Simulation summary

formula & space group & system & observed & functional & remark & result \\
\hline
K2Sn2O3 & I2_13, No. 199 & Ge_{Sn} center, 1 of 8 replaced & - & PBEsol & - & lattice parameter a 8.282 Å; mean dopant-site bond length (CN = 3) 1.884 Å; volume change per atom -1.240 % \\
Cd3HgS4 & Amm2, No. 38 & Ga_{Hg} center, 1 of 4 replaced & - & r²SCAN & doubtful & ΔE_sub -0.57 eV \\
cotunnite-type BaH2 & - & (001) slab, slab thickness = 7.8 Å & - & HSEsol & - & calculated smallest valence-to-conduction band gap at the same k-point 3.496 eV \\
In5P4As & Imm2, No. 44 & (100) slab, slab thickness = 8.5 Å & - & PBE0@PBE & - & ionization potential 5.88 eV \\
MnPdTe2 & P-3m1, No. 164 & - & - & MACE-MPA-0 (machine-learned potential) & - & single-crystal elastic constant C44 12.67 GPa; polycrystalline Poisson's ratio ν (Hill average) 0.379; longitudinal wave speed c_L in a polycrystal 2.904 km s⁻¹; speed of sound (shear waves, polycrystal) 1.284 km s⁻¹; Debye temperature (elastic) 152.3 K \\
Pd3Au2CuSn6 & P-3m1, No. 164 & - & - & PBE & - & DOS within ~0.4 eV of E_F 0.403 states/eV per atom \\
MnB2 & P6/mmm, No. 191 & Mo_{Mn} center, 1 of 8 replaced & - & MACE-MPA-0 (machine-learned potential) & - & ΔE_sub 0.31 eV \\
WMoN2 & P3m1, No. 156 & (11-20) slab, slab thickness = 4.3 Å & - & PBE & doubtful: it includes the strain energy of another functional's geometry & surface energy per unit area 1.37 J/m² \\
c-Na3PS4 & - & - & Na3PS4 (P-421c): band gap = 4.05 eV (powder, UV-vis diffuse reflectance) & HSE06@PBE & - & calculated smallest valence-to-conduction band gap at the same k-point 3.311 eV \\
Al2AsSb & R3m, No. 160 & (11-20) slab, slab thickness = 4.2 Å & - & HSE06@PBE & - & ionization potential 5.74 eV \\
NaSbO2 & C2/c, No. 15 & - & - & PBE & - & E_form -1.52 eV/atom \\
MnFeNi & P3m1 & (11-20) surface, 3.6 Å film & - & PBEsol & doubtful & WF 4.56 eV \\
BaSrTiO4 & I4mm, No. 107 & (100) slab, slab thickness = 9.8 Å & - & r²SCAN & - & EA 1.82 eV \\
Cu2O & Pn-3m & (111) surface, 7.5 Å film & Cu2O (cuprite, Pn-3m): electron affinity = 3.3 eV (approximate) & vdW-DF-cx & - & EA 4.48 eV \\
SrLiFeO3 & P2/m & F substituting for O (site 4 of 4), 16.7% F & - & SCAN & - & DOS within ~0.4 eV of E_F 0.187 states/eV per atom; DOS spin polarization near E_F -95.81 %; net spin magnetic moment per cell 5 μB; largest local spin magnetic moment μ_spin 2.301 μB \\
Hf5ZrTiN7 & Cm, No. 8 & V_{N} (q = 0) center (site 5 of 7), simulation box of 42 atoms & - & r²SCAN & - & DOS within ~0.4 eV of E_F 0.329 states/eV per atom \\
HfO2 & P42/nmc & (101) surface, 11.9 Å film & - & PBEsol & doubtful: it includes the strain energy of another functional's geometry & surface energy per unit area 1.35 J/m² \\
HfZrO4 & P2_1/c, No. 14 & - & - & LDA & doubtful & electron band mass 0.73 mₑ \\
HfTiSi2 & P21/m & W substituting for Hf, 12.5% W & - & PBEsol & - & DOS within ~0.4 eV of E_F 0.383 states/eV per atom \\
PtPdSi2 & Pmc21 & (010) surface, 12.2 Å film & - & PET-OMat-S (machine-learned potential) & - & surface energy per unit area 1.76 J/m² \\
GaAl2N3 & P3m1, No. 156 & Li_{i} (q = 0) center, simulation box of 24 atoms & - & PBE0 & doubtful & net spin magnetic moment per cell 0.000 μB; largest local spin magnetic moment μ_spin 0.000 μB \\
SnGeTe2 & P4/mmm, No. 123 & (110) slab, slab thickness = 9.2 Å & - & PET-MAD-S 1.6 (machine-learned potential) & - & surface energy per unit area 0.26 J/m² \\
Sb2S3 & Pnma, No. 62 & - & - & PBE+D3 & - & electron band mass 0.46 mₑ \\
InGa2P3 & P63mc & neutral Ga-on-P antisite (next to 4 Ga), 36-atom cell, from the pure elements & - & MACE-MPA-0+D3(BJ) (machine-learned potential) & - & defect formation energy 1.40 eV \\
greenockite (CdS) & - & Mg_{Cd} center, 1 of 18 replaced & - & SevenNet-l3i5 (machine-learned potential) & - & ΔE_sub -1.48 eV \\
CaIn2 & P63/mmc & neutral Ca vacancy, 36-atom cell, In-rich & - & PBEsol & - & defect formation energy 0.43 eV \\
LuSc7Te & P-6, No. 174 & - & - & SevenNet-0 (machine-learned potential) & - & V/N 25.0 Å3/atom \\
PdAu & R-3m, No. 166 & Pt_{Pd} center, +1% (0001) biaxial strain ({111} of the parent cubic lattice), 1 out of 16 replaced & - & PBEsol & - & lattice parameter a 2.846 Å; c-axis length 13.59 Å; mean dopant-site bond length (CN = 12) 2.821 Å; volume change per atom 0.045 % \\
Nb3MoO8 & - & freestanding sheet & - & optB88-vdW & - & WF 7.73 eV \\
MgZnO2 & R3m, No. 160 & (11-20) slab, slab thickness = 9.8 Å & - & WC & - & ionization potential 5.63 eV \\
InGaAl2Sb4 & Pm, No. 6 & - & - & TPSS & - & calculated largest eigenvalue gap in the neighborhood of the Fermi level 0.220 eV; calculated HOMO-LUMO gap 0.220 eV \\
RbNa3Li4O4 & Pm, No. 6 & - & - & PBEsol & - & average distance from Rb to its 18 nearest neighbors 3.066 Å; average distance from Na to its 18 nearest neighbors 2.905 Å \\